First-principles data

* HgRu3SiGe (No. 139): r²SCAN bulk modulus 204 GPa
* ZnHg2MgCd2S6 (No. 8), under biaxial strain of -1% in the (001) plane: r²SCAN volume 23.9 Å³/atom
* BeCsBrCl2 (No. 9), uniaxially strained by +2.4% along [100]: r²SCAN lowest optical phonon at the zone centre (negative if imaginary) 35.20 cm⁻¹, mean electronic relative permittivity 2.521, long-wavelength refractive index (mean over directions) 1.588
* IrCoW (No. 44): PET-OMat-S (machine-learned potential) volume 13.8 Å³/atom
* KSbF6 (No. 148): r²SCAN calculated band gap 6.18 eV
* TaMo2VS8 (No. 25): r2SCAN+D3(BJ) volume 18.1 Å³/atom
* Ga3AlPAs2Sb (No. 1): r²SCAN (remark: doubtful) mean electron mass 0.16 m_e
* InAgMg2Te4 (No. 121): DD-r2SCANH calculated band gap 2.40 eV
* CuPt4Ta3 (No. 47): PET-MAD-S 1.6 (machine-learned potential) energy of formation -0.54 eV/atom
* Ag2CuSbSe4 (I-42m): PET-OMat-S (machine-learned potential) lowest optical phonon at the zone centre (negative if imaginary) 40.74 cm⁻¹, mean lattice thermal conductivity at 300 K 0.994 W/(m K), lattice thermal conductivity across the c axis at 300 K 0.995 W/(m K), lattice thermal conductivity along the c axis at 300 K 0.993 W/(m K), mean lattice thermal conductivity at 300 K with a single isotope of each element 0.997 W/(m K)
* TiSe2 (No. 60), under biaxial strain of -0.8% in the (001) plane: PBEsol lowest optical phonon at the zone centre (negative if imaginary) 66.55 cm⁻¹
* YHOSe (No. 11), -4.5% biaxial strain parallel to (001), zero out-of-plane strain: r²SCAN (remark: without LO-TO splitting) top optical phonon 3645 cm-1
* AgPdLu2 (No. 123): rev-vdW-DF2 energy of formation -0.63 eV/atom
* FeRuSi2 (P4/mmm): HSE12 density of states within about 0.4 eV of the Fermi level 0.084 states/eV per atom
* NbGdO4 (No. 141): HSE06 largest spin moment on one atom 6.945 μB
* GaCoMn2 (No. 216): MS2 (remark: doubtful: the run may have ended in a false, metastable or unconverged electronic or spin state) density of states within about 0.2 eV of the Fermi level 0.286 states/eV per atom, mean Fermi velocity 6.002 10⁵ m/s, spin polarisation near the Fermi level 68.45 %, largest spin moment on one atom 3.554 μB
* ZnSr4S5 (No. 139): r²SCAN volume 25.7 Å³/atom
* K2NaI3 (No. 164): vdW-DF2 volume 42.4 Å³/atom
* PtGe (No. 166): r2SCAN+SOC energy of formation -0.35 eV/atom; vs measured: PtGe (Pnma): formation enthalpy = -0.4705 eV/atom (direct synthesis calorimetry)
* GaIr2Mn (No. 225): LDA net moment 1.01 μB/atom
* Al2Pt3Ca (No. 191): PET-OMat-S (machine-learned potential) volume 18.0 Å³/atom
* TiSiC2 (No. 115), 5 GPa: r²SCAN calculated band gap 0.81 eV
* NiWTi2 (No. 225), uniaxially strained by +1.5% along [001]: MACE-MPA-0 (machine-learned potential) lowest optical phonon at the zone centre (negative if imaginary) 171.9 cm⁻¹
* CaY2SnO6 (R3), +1.5% biaxial strain in the (10-10) plane: G0W0+BSE refractive index at 589 nm with excitons 2.048